[HSE06] GaAlPSb (P-4m2), at 6 GPa: calculated smallest direct gap = 1.034 eV
[WC] Ca4PBiCl2 (P2/m): electron effective mass = 0.28 m_e
[LDA] skippenite (Bi2Se2Te), +1.5% (0001) biaxial strain: calculated smallest direct gap = 0.374 eV [experiment: unstrained Bi2Se2Te (alloy, R-3m): band gap 0.25 eV (ARPES at 10-80 K)]
[r2SCAN] Na8SF6 (R-3): formation energy = -2.49 eV/atom
[r2SCAN] MgZn4SeS2Te2 (Cm): electron effective mass = 0.17 m_e
[MACE-MPA-0 (machine-learned potential)] Ta5Co (P2/m): highest zone-centre vibration of the computed cell = 154.6 cm⁻¹
[LDA] ScRhPtIn (I-4m2): volume = 16.1 Å³/atom
[MACE-MPA-0 (machine-learned potential)] Nb7Au (P4/mmm), 16 GPa: lowest optical phonon at the zone centre (negative if imaginary) = 114.1 cm⁻¹
[PBEsol] Mg3Au2In (P4/mmm): lowest optical phonon at the zone centre (negative if imaginary) = 52.71 cm⁻¹
[PBEsol] MoAg8 (I4/mmm): calculated band gap = 0.00 eV
[TASK] 2H-MoTe2 (P63/mmc), at 2 GPa: calculated band gap = 0.92 eV [experiment: MoTe2 (2H, P63/mmc) at ambient pressure: band gap 0.88 eV (300 K, infrared measurement at ambient conditions)]
[LC-ωPBE] Ag2CdGeS3Se (Cm): calculated band gap = 6.21 eV
[PBEsol] Cd2BiSbO6 (R-3), cell parameters taken from Zn2BiSbO6: calculated smallest direct gap = 2.237 eV
[r2SCAN] PbGeO4 (Pnc2) (remark: doubtful): hole mass (harmonic mean over directions) = 2.417 m_e
[PBEsol] LuSc3O6 (R-3) (remark: without LO-TO splitting): highest zone-center phonon = 637 cm-1
[HSE06] Cu2MgGeSe4 (I-4): electron effective mass = 0.15 m_e
[r2SCAN] CaAgF4 (I4/mcm): lowest optical phonon at the zone centre (negative if imaginary) = 91.64 cm⁻¹
[PBEsol] NbVO5 (Ama2), +2.4% biaxial strain in the (001) plane: lowest optical phonon at the zone centre (negative if imaginary) = 49.99 cm⁻¹, mean electronic relative permittivity = 3.698, long-wavelength refractive index (mean over directions) = 1.923
[HSE06+D3(BJ)] Hf2PtS4Se2 (C2/m) (remark: doubtful): electron effective mass = 0.40 m_e
[r2SCAN] Tl2HfCl2Br4 (C2/m): mean electronic relative permittivity = 3.946, long-wavelength refractive index (mean over directions) = 1.986
[HSE06] Pd9AlSn2 (P-3m1): volume = 15.5 Å³/atom
[LDA] Rh2GaGe (Fm-3m), on the lattice of Co2GaGe: calculated band gap = 0.00 eV
[PBEsol] CdMgSSe (R3m), -1.5% (0001) biaxial strain: volume = 24.9 Å³/atom
[r2SCAN] fergusonite LuNbO4 (C2/c), +2.4% uniaxial strain along [100], other dimensions held: energy relative to the unstrained cell = 4.879 meV/atom, uniaxial stress, positive in tension = 5.269 GPa